Mo2N in I4_1/amd by PBE => volume 12 Å³/atom; vs experiment: volume 11.76 Å³/atom (diffraction)
ordered Ta0.5Nb0.5N in Amm2 by PBEsol => volume 10 Å³/atom
V2Cu3Sb4 in P6_3/mmc, under uniaxial strain of -0.75% in the [1-100] direction by PBEsol => volume 18 Å³/atom
InY3N4 in R-3m, at 20 GPa by PET-OMat-S+D3(BJ) (machine-learned potential) => volume 13 Å³/atom
Sn3Co3Si in Cm, +2% (001) biaxial strain by r2SCAN => volume 17 Å³/atom
MoSi2C3 in Imm2 by MACE-MPA-0 (machine-learned potential) => volume 11 Å³/atom
ordered Sc0.75Ga0.25N in Cmmm by LDA => volume 10 Å³/atom
SiGe in P21/m, +2% biaxial strain in the (001) plane by LDA => volume 21 Å³/atom
rock salt CdS, +3% (001) biaxial strain by r2SCAN => volume 21 Å³/atom; vs experiment: unstrained CdS (F-43m): volume 24.81 Å³/atom (diffraction)
InGa2AlSe6 in R3, +1.6% biaxial strain in the (0001) plane by PBEsol => volume 22 Å³/atom
AuRbO2 in Cmcm, +2.4% (001) biaxial strain by PET-OMAD-S (machine-learned potential) => volume 23 Å³/atom; vs experiment: unstrained AuRbO2 (Cmcm): volume 20.89 Å³/atom (diffraction)
BiI in F-43m by PBE+D3(BJ) => volume 51 Å³/atom; vs experiment: BiI (C2/m): volume 39.31 Å³/atom (diffraction)
tetragonal CdCu2GeSe4, -1.2% (001) biaxial strain by r2SCAN => volume 23 Å³/atom
AgInO in Cmme, at 9 GPa by WC => volume 16 Å³/atom
tetragonal ZrO2, under uniaxial strain of +2.4% in the [001] direction by rigid-ion Morse (force field) (remark: doubtful: this method may have relaxed the cell to another structure than the given one) => volume 11 Å³/atom; vs experiment: unstrained ZrO2 (P42/nmc): volume 11.13 Å³/atom (diffraction)
AlCoNb2 in F-43m by PBE => volume 16 Å³/atom
TaYO4 in I-4m2 by MACE-MPA-0+D3(BJ) (machine-learned potential) => volume 15 Å³/atom; vs experiment: TaYO4 (P2/c): volume 12.25 Å³/atom (diffraction)
Ta2Zn2O7 in Fd-3m by PBEsol => volume 12 Å³/atom
SiC in P6_3/mmc by PBEsol+D3(BJ) => volume 8 Å³/atom; vs experiment: SiC (24-layer polytype, R3m): volume 10.37 Å³/atom (diffraction)
ordered Cd2In0.5Ga0.5O3 in P2/m by MACE-MPA-0 (machine-learned potential) => volume 14 Å³/atom
MoSSe in P-3m1 by GFN1-xTB (tight binding) (remark: doubtful: it relaxed to a cell whose proportions differ from the given one's by over 8%) => volume 19 Å³/atom
hexagonal LaCl3, +2.4% (0001) biaxial strain by MACE-MPA-0 (machine-learned potential) => volume 28 Å³/atom
calcite-type GaBO3, under uniaxial strain of -1.5% in the [1-100] direction by PBEsol => volume 9 Å³/atom; vs experiment: unstrained GaBO3 (R-3c): volume 8.53 Å³/atom (100 K, diffraction)
CrKCsF6 in P6_3mc by PBE+U => volume 19 Å³/atom
In2Al3P2As3 in Imm2 by revTPSS => volume 24 Å³/atom
PtRhCo2 in P3m1 by PBEsol => volume 13 Å³/atom
In4Ag3 in I4/mmm by r2SCAN+D3(BJ)-ATM => volume 22 Å³/atom
hcp Zn in P63/mmc, +2.25% biaxial strain in the (11-20) plane by LDA => volume 14 Å³/atom; vs experiment: unstrained Zn (P63/mmc): volume 15.21 Å³/atom (diffraction)
MnNa4SiF12 in R-3m by PBEsol => volume 12 Å³/atom
Ta2InLuO8 in P2, +1.5% (001) biaxial strain by PBEsol => volume 12 Å³/atom
ordered Ge1.5Si1.5N4 in R3, +1.2% (10-10) biaxial strain by PBE => volume 11 Å³/atom
Ni3PtSi4 in Pm by SevenNet-l3i5 (machine-learned potential) => volume 13 Å³/atom